r²SCAN predicts that InGaB3Sb5 (space group Cm) has a cell volume per atom of 22.9 Å^3/atom.
PBEsol gives the sodium lead tin chloride Na2PbSnCl6 (space group R3) a cell volume per atom of 28.0 Å^3/atom.
HSE06 predicts that the V-Rh-Ir compound VRh2Ir (space group Ama2) has a cell volume per atom of 13.3 Å^3/atom.
PBEsol predicts that the iridium bismuth sulfide IrBiS (space group P213) has a cell volume per atom of 19.2 Å^3/atom.
r²SCAN predicts that Hf2PbSiO8 (space group Cmm2) has a cell volume per atom of 11.5 Å^3/atom.
PET-OMat-S (machine-learned potential) predicts that the strontium magnesium telluride Sr4MgTe5 (space group I4/mmm) has a cell volume per atom of 36.0 Å^3/atom.
HSE12s predicts that Ta6NiPt3 (space group Amm2) (+0.75% biaxial strain in the (100) plane) has a cell volume per atom of 16.6 Å^3/atom.
PBEsol gives the sodium zinc oxide Na2ZnO2 (space group I4/mmm) a cell volume per atom of 14.3 Å^3/atom.
PBEsol predicts that alpha-silver gallium oxide (-1% biaxial strain in the (0001) plane) has a cell volume per atom of 11.8 Å^3/atom. When unstrained AgGaO2 (Pna21) is measured, the volume is 13.59 Å³/atom (293 K, diffraction).
HSE06 predicts that CsPbBr3 (space group R-3c) has a cell volume per atom of 41.5 Å^3/atom. Measurements on CsPbBr3 (Pnma) find a volume of 39.66 Å³/atom (293 K, diffraction).
MACE-MPA-0 (machine-learned potential) gives the molybdenum tungsten oxide Mo3WO12 (space group P4) a cell volume per atom of 14.5 Å^3/atom.
PBEsol predicts that the Pd-Fe compound Pd7Fe (space group Fm-3m) has a cell volume per atom of 14.3 Å^3/atom.
HISS predicts that the beryllium zinc telluride BeZn2Te3 (space group P3m1) (at 1 GPa) has a cell volume per atom of 26.0 Å^3/atom.
BEEF-vdW gives tungsten digermanide (space group I4/mmm) a cell volume per atom of 15.5 Å^3/atom.
r²SCAN predicts that Pb3CdSSe3 (space group R3m) has a cell volume per atom of 27.0 Å^3/atom.
r²SCAN gives HfTiNi6 (space group Cmmm) a cell volume per atom of 12.1 Å^3/atom.